Computed values

crystal  space group  case  lab value  functional  remark  result
2H-SiC  P63mc  under -0.75% of biaxial strain in the (0001) plane  unstrained SiC (2H, P63mc): band gap 3.3 eV (indirect)  GFN1-xTB (tight binding)  -  theoretical widest gap in the density of states around EF 2.252 eV; theoretical HOMO-LUMO gap 2.252 eV
Ge3Si  P1  Al(Ge) center (site 1 of 9), 1 in 27  -  rSCAN  -  theoretical widest gap in the density of states around EF 0.639 eV; theoretical HOMO-LUMO gap 0.000 eV
Ge3Si4  Cm  Si(Ge)^{×} center (site 3 of 6), 42-atom cell  -  GFN1-xTB (tight binding)  -  theoretical widest gap in the density of states around EF 0.361 eV; theoretical HOMO-LUMO gap 0.361 eV
LuAlO3 (lutetium orthoaluminate)  R3c  -  -  PBE0  -  theoretical widest gap in the density of states around EF 7.718 eV; theoretical HOMO-LUMO gap 7.718 eV
Zn2SSe  R3m  neutral S-on-Zn antisite (next to 1 S and 3 Se), 28-atom cell  -  PBEsol  -  theoretical widest gap in the density of states around EF 1.293 eV; theoretical HOMO-LUMO gap 1.293 eV
GeSi2N4  P2_1/m  V(N)^{×} center (site 3 of 4), 28-atom cell  -  PBE  -  theoretical widest gap in the density of states around EF 1.449 eV; theoretical HOMO-LUMO gap 0.000 eV
chalcopyrite magnesium silicon arsenide  -  Si(As)^{×} center, 32-atom cell  undoped MgSiAs2 (I-42d): band gap 1.83 eV  PBE0@PBE  doubtful  theoretical widest gap in the density of states around EF 1.218 eV
TiBr4  C2/c  -  -  HSE06  -  theoretical widest gap in the density of states around EF 2.670 eV; theoretical HOMO-LUMO gap 2.670 eV
zinc blende cadmium(II) telluride  -  H(i)^{×} center, 32-atom cell  undoped CdTe (F-43m): band gap 1.56 eV (bulk)  PBE  -  theoretical widest gap in the density of states around EF 0.568 eV; theoretical HOMO-LUMO gap 0.000 eV
CdZn5O6  P3m1  Cu(Zn) center (site 1 of 5), 1 in 15  -  HSE06  -  theoretical widest gap in the density of states around EF 1.194 eV; theoretical HOMO-LUMO gap 0.000 eV; net magnetic moment of the simulation cell (spin only) 1 μB; maximum spin magnetic moment on a single atom 0.640 μB
Mo2SSe2Te  P3m1  Sb(Te) center, 1 in 4  -  PBE+D3(BJ)  -  theoretical widest gap in the density of states around EF 0.245 eV; theoretical HOMO-LUMO gap 0.000 eV
YSc4InN6  Cm  Sn(Sc) center (site 3 of 4), 1 in 8  -  revTPSS  -  theoretical widest gap in the density of states around EF 0.872 eV; theoretical HOMO-LUMO gap 0.000 eV
AlGa2P2As  Imm2  -  -  HSE06@PBE  -  theoretical widest gap in the density of states around EF 2.187 eV; theoretical HOMO-LUMO gap 2.187 eV
NaMgBO3  C2/c  Mg(Na)^{×} center, 36-atom cell  -  PBEsol  -  theoretical widest gap in the density of states around EF 3.427 eV; theoretical HOMO-LUMO gap 0.000 eV
MgSnO2  Pm  V(O)^{×} center (site 4 of 6), 24-atom cell  -  vdW-DF  -  theoretical widest gap in the density of states around EF 0.940 eV; theoretical HOMO-LUMO gap 0.940 eV
LiNbO2 (lithium niobite)  P6_3/mmc  Ti(Nb) center, 25% Ti  -  HSE06  -  theoretical widest gap in the density of states around EF 2.265 eV; theoretical HOMO-LUMO gap 1.001 eV; net magnetic moment of the simulation cell (spin only) 0.997 μB; maximum spin magnetic moment on a single atom 0.852 μB
Rb3KH2F2  I4/mmm  V(H)^{×} center, 32-atom cell  -  HSEsol  -  theoretical widest gap in the density of states around EF 2.471 eV; theoretical HOMO-LUMO gap 1.180 eV; net magnetic moment of the simulation cell (spin only) 1 μB; maximum spin magnetic moment on a single atom 0.018 μB
AlGa3O6  Cm  -  Al0.5Ga1.5O3 (alloy, monoclinic beta, C2/m): band gap 5.15 eV (film, XPS energy loss onset)  HSE06@PBE  -  theoretical widest gap in the density of states around EF 4.491 eV; theoretical HOMO-LUMO gap 4.491 eV
LiZnNbO4 (lithium zinc niobate)  P4_122  O(i)^{×} center, 28-atom cell  -  PBE0@PBE  -  theoretical widest gap in the density of states around EF 5.205 eV; theoretical HOMO-LUMO gap 5.205 eV
Cs4Au6S5  P31m  neutral S vacancy (3-fold site), 30-atom cell  -  PBEsol  -  theoretical widest gap in the density of states around EF 2.031 eV; theoretical HOMO-LUMO gap 2.031 eV
GeSiN2O  P1  neutral N vacancy (next to 2 Ge and 1 Si), 30-atom cell  -  mBJ  doubtful  theoretical widest gap in the density of states around EF 1.722 eV
zinc blende gallium(III) phosphide  F-43m  Ga(i)^{×} center, 32-atom cell  GaP (F-43m): band gap 2.24 eV (p-type)  PBE  -  theoretical widest gap in the density of states around EF 0.663 eV; theoretical HOMO-LUMO gap 0.000 eV
Ge3TiO8  C2/m  -  -  PBEsol  -  theoretical widest gap in the density of states around EF 1.673 eV; theoretical HOMO-LUMO gap 1.673 eV
GeSiO4  P2_1/c  Si(Ge)^{×} center, 36-atom cell  -  HSE06@PBE  -  theoretical widest gap in the density of states around EF 4.899 eV; theoretical HOMO-LUMO gap 4.899 eV
TiSiC2  P63mc  -  -  TASK  -  theoretical widest gap in the density of states around EF 1.797 eV; theoretical HOMO-LUMO gap 1.797 eV
BN (boron nitride)  P-6m2  C(N) center (site 1 of 2), 7.14% C  undoped BN (P-6m2): optical gap 6.04 eV (deep-UV cryogenic micro-photoluminescence of the exciton)  mBJ  -  theoretical widest gap in the density of states around EF 2.883 eV; theoretical HOMO-LUMO gap 1.944 eV
Mg2SSe  Cm  Se(S)^{×} center (site 1 of 3), 36-atom cell  -  HSE06@PBE  -  theoretical widest gap in the density of states around EF 3.865 eV; theoretical HOMO-LUMO gap 3.865 eV
ZnRh2O4 (zinc rhodate)  Fd-3m  Rh(Zn)^{×} center, 56-atom cell  ZnRh2O4 (Fd-3m): optical gap 2.1 eV (absorption onset, p-type)  HSE06  -  theoretical widest gap in the density of states around EF 2.434 eV; theoretical HOMO-LUMO gap 2.434 eV; net magnetic moment of the simulation cell (spin only) 3 μB; maximum spin magnetic moment on a single atom 2.154 μB
MnN2O6  Pa-3  Fe(Mn) center, 1 in 4  -  PBEsol  -  theoretical widest gap in the density of states around EF 0.663 eV; theoretical HOMO-LUMO gap 0.045 eV
SnSi3O8  C2/m  -  -  HSE06@PBE  -  theoretical widest gap in the density of states around EF 5.019 eV; theoretical HOMO-LUMO gap 5.019 eV
willemite-II trisilicon tetranitride  -  -  Si3N4 (amorphous): band gap 5.0 eV (approximate value)  PBE+D3  -  theoretical widest gap in the density of states around EF 3.995 eV; theoretical HOMO-LUMO gap 3.995 eV
In8O11N  P1  close pair  -  r²SCANh+D4  doubtful: the cells may differ in a second way, such as a distortion that only some of them made, so their differences needn't come from the stated change  theoretical widest gap in the density of states around EF 1.723 eV; theoretical HOMO-LUMO gap 1.723 eV